crystal & space group & case & method & remark & result & observed \\
\hline
CsScBr$_{2}$Cl & No. 123 & +1.5% biaxial strain in the (110) plane & PET-MAD-S 1.6 (machine-learned potential) & - & energy relative to the unstrained cell 2.334 meV/atom; mean in-plane stress, positive in tension 0.805 GPa & - \\
ordered CuCl$_{0.5}$Br$_{0.5}$ & No. 156 & +1.6% biaxial strain in the (0001) plane & DFT (PBE) & - & strain normal to the (0001) plane -1.422 % & - \\
Hg2Mg3S4Se & R3m & -1% biaxial strain in the (0001) plane & PW91 & - & volume 25 Å³ per atom & - \\
YScGaN$_{3}$ & No. 65 & - & PET-OMat-S (machine-learned potential) & without LO-TO splitting & highest zone-center phonon 710 cm⁻¹ & - \\
WNbO4 & Pmmm & - & CHGNet 0.3.0 (machine-learned potential) & doubtful: it relaxed to a cell whose proportions differ from the given one's by over 8%; without LO-TO splitting & highest zone-center phonon 508 cm⁻¹ & - \\
YCoCu & No. 74 & - & MACE-MPA-0 (machine-learned potential) & - & shear modulus (Hill average) 33.40 GPa; Young's modulus (Hill average) 90.26 GPa; Poisson's ratio (Hill average) 0.351; longitudinal speed of sound in a polycrystal 4.443 km/s; transverse speed of sound in a polycrystal 2.128 km/s; elastic Debye temperature 283.6 K & - \\
BaCaO2 & P4/mmm & on the lattice of BaSrO2 & DFT (PBE) & - & lowest optical phonon at the zone centre (negative if imaginary) -211.5 cm⁻¹; mean electronic relative permittivity 4.105 & - \\
Cu$_{2}$InGaO$_{4}$ & No. 164 & - & r2SCANh & - & theoretical band gap 1.4 eV & - \\
CoAl$_{3}$ & No. 123 & - & DFT (r2SCAN) & without LO-TO splitting & highest zone-center phonon 327 cm⁻¹ & - \\
akimotoite (magnesium metasilicate) & - & -1.5% biaxial strain in the (0001) plane & rigid-ion Morse (force field) & - & energy relative to the unstrained cell 6.511 meV/atom; mean in-plane stress, positive in tension -7.749 GPa & - \\
ordered W$_{0.5}$Mo$_{0.5}$ & No. 166 & - & DFT (PBE) & - & density of states within about 0.2 eV of the Fermi level 0.772 states/eV per atom & - \\
AlB$_{3}$N$_{4}$ & No. 25 & at 4 GPa & optB88-vdW & - & theoretical smallest direct gap 2.814 eV & - \\
PdCoSi$_{4}$ & No. 123 & +1.5% biaxial strain in the (001) plane & DFT (PBEsol) & without LO-TO splitting & highest zone-center phonon 399 cm⁻¹ & - \\
Mg$_{2}$Pb (dimagnesium plumbide) & No. 225 & -1.5% biaxial strain in the (001) plane & PET-OMat-S (machine-learned potential) & - & lowest optical phonon at the zone centre (negative if imaginary) 166.8 cm⁻¹ & - \\
ordered In$_{0.75}$Al$_{0.25}$P & No. 38 & -1% uniaxial strain along [010] & HSE06@PBE & - & theoretical band gap 1.7 eV & In0.75Al0.25P (alloy, P63mc): band gap 2.05 eV (nanostructure, 300 K, cathodoluminescence) \\
BaSr$_{2}$Ge$_{3}$O$_{9}$ & No. 123 & +3% biaxial strain in the (110) plane & DFT (PBEsol) & - & theoretical band gap 0.0 eV & - \\
ordered AlP$_{0.5}$Sb$_{0.5}$ & No. 160 & -3% uniaxial strain along [0001] & DFT (PBE) & - & mean transverse strain 0.675 % & - \\
Ti3Nb2N5 & R-3m & at 12 GPa & rSCAN & - & density of states within about 0.2 eV of the Fermi level 0.388 states/eV per atom & - \\
Tl$_{4}$VSnF$_{12}$ & No. 164 & - & MACE-MPA-0 (machine-learned potential) & - & shear modulus (Hill average) 7.94 GPa; Young's modulus (Hill average) 21.51 GPa; elastic constant C11 39.80 GPa; elastic constant C12 24.84 GPa; elastic constant C13 15.94 GPa; elastic constant C33 32.66 GPa & - \\
ordered AlSe$_{0.25}$S$_{0.75}$ & No. 156 & - & PBE+D3(BJ) & - & formation energy -0.9 eV per atom & - \\
Sn$_{3}$V$_{2}$O$_{8}$ & - & two-dimensional crystal & HSEsol & - & ionization energy 6.3 eV & - \\
Pb3Hg2S5 & C2/m & - & revTPSS & doubtful: the gap is so narrow that the bands may be inverted & electron effective mass 0.20 electron masses & - \\
AgCdCrF$_{6}$ & No. 163 & - & PBE+U & - & volume 15 Å³ per atom & - \\
Cu$_{3}$GeO$_{4}$ & No. 12 & on the lattice of Sn3GeO4 & r2SCAN+rVV10 & - & density of states within about 0.4 eV of the Fermi level 0.374 states/eV per atom & - \\
Cd$_{5}$SSe$_{2}$Te$_{2}$ & No. 44 & - & DFT-LDA & - & volume 29 Å³ per atom & - \\
NiCoSn2 & P6/mmm & - & MACE-MPA-0 (machine-learned potential) & - & bulk modulus 121 GPa & - \\
SnBiSbSe4 & - & sheet & DFT (PBE) & doubtful & ionization energy 5.6 eV & - \\
VPt$_{2}$Si$_{3}$ & No. 26 & - & DFT (PBE) & - & magnetic moment 0.0 μB per atom & - \\
SrAg$_{2}$As$_{2}$ & No. 129 & - & DFT (PBE) & - & density of states within about 0.2 eV of the Fermi level 0.298 states/eV per atom & - \\
Cu$_{2}$AlGaO$_{4}$ & No. 164 & - & PBE+U & - & volume 11 Å³ per atom & - \\
In3GaAl2Sb6 & P-4m2 & +2% biaxial strain in the (001) plane, other dimensions held & DFT (PBEsol) & - & mean distance to the nearest neighbour 2.750 Å; shortest distance from Sb to its first shell of neighbours 2.717 Å; longest distance from Sb to its first shell of neighbours 2.840 Å & - \\
beta-copper monochloride & - & - & SevenNet-l3i5+D3(BJ) (machine-learned potential) & - & volume 19 Å³ per atom & volume 21.25 Å³/atom (diffraction) \\